K₆Si₂O₇ (P2₁/c) by DFT-r2SCAN => lattice constant a 6.436 Å, lattice constant b 8.871 Å, unit-cell edge length c 10.85 Å
InAl₂PAs₂ (Imm2), neutral Al on the As site (AlAs) (next to 4 Al), 30-atom supercell by DFT-PBE => average outward movement of the atoms coordinating the defect site 0.090 Å, greatest distance moved by any host atom 0.111 Å
yellow TlI by rev-vdW-DF2 => lattice constant a 4.595 Å, lattice constant b 12.94 Å, unit-cell edge length c 5.244 Å, density 7.061 g/cc, average distance from each atom to its closest neighbor 3.341 Å, mean layer spacing 6.468 Å [measured: a = 4.582, b = 12.92, c = 5.251 Å (diffraction, on the paper's own axes), density 7.1 g/cm³ (298 K)]
GeSi₅(112̄0) surface (P3m1), H-terminated 7.8 Å slab by DFT-PBE => film thickness t between the outermost non-hydrogen atom centers 5.905 Å, closest contact distance among atoms other than hydrogen 2.355 Å
ZrGe₂(001) surface (Cmcm), 9.4 Å thick film by DFT-PBE (remark: doubtful) => density of states within about 0.2 eV of the Fermi energy 0.357 states/eV per atom
ScInAlN₃ (P3m1) by HSE03 => calculated energy band gap 2.71 eV
InGa (Pm-3m), (110) surface, 10.0 Å film by DFT-PBE => density of states within about 0.2 eV of the Fermi energy 0.457 states/eV per atom
ordered Sn₀.₅Ge₀.₅(101̄0) surface (P6₃mc), H-terminated 11.2 Å slab by PET-OMat-S (machine-learned potential) => γ (relative to bulk and molecular H₂) 0.308 J m-2
TaNbS8 (P422) by DFT-PBEsol => highest phonon frequency at q = 0 for the cell used in the calculation 379.9 1/cm
ordered Hf₀.₇₅Zr₀.₂₅O₂ (Amm2), neutral missing O atom (VO) (site 1 of 6), 24-atom supercell by PBE0@PBE => calculated largest gap near EF 3.662 eV, calculated energy of the lowest unoccupied state relative to the highest occupied state 2.914 eV
β-CsCl(001) surface, 3.5 Å thick film by DFT (LDA) => electron affinity (EA) 1.30 eV
SrCu2Sb2 (P4/nmm), (110) surface, 4.5 Å film by DFT-r2SCAN => E_surf 0.59 J m-2